Calculated properties

crystal  space group  case  functional  result  measured
PrBr3  Cmcm  -  HSE06+D3(BJ)  theoretical band gap 3.29 eV  -
wurtzite cadmium(II) telluride  -  -  WC  theoretical minimum vertical band gap 0.691 eV  CdTe (P63mc): band gap 1.47 eV (film, UV-Vis absorption)
IrGe₄  P3₁21  +2% uniaxial strain along [11-20]  HSE06  N(E) within ~0.4 eV of E_F 0.158 states/eV per atom; strain energy E_s 3.261 meV atom⁻¹; uniaxial tensile stress (negative in compression) 3.109 GPa  -
Mo₃Ge  Pm-3m  -  HSE06  theoretical band gap 0.00 eV  Mo3Ge (A15, Pm-3n): band gap 0 eV (a metal, no gap)
Ba₃MnSb₂O₆  P-3m1  at 9 GPa  HSE12s  theoretical band gap 0.00 eV  -
BaMgSeSO8  R3  -  HSE06  length of lattice vector a 4.975 Å; unit-cell edge length c 22.63 Å; mass density 4.115 g/cm^3; mean NN distance 1.710 Å; minimum distance from Se to its nearest neighbors 1.634 Å; distance from Se to its farthest first-shell neighbor 1.652 Å  -
La₃Cu₃Sb₄  I-43d  -  r2SCAN  theoretical minimum vertical band gap 0.419 eV  -
CoPdAu₂In  P3m1  -1% uniaxial strain along [0001]  HSE06  volume 18.4 Å3/atom  -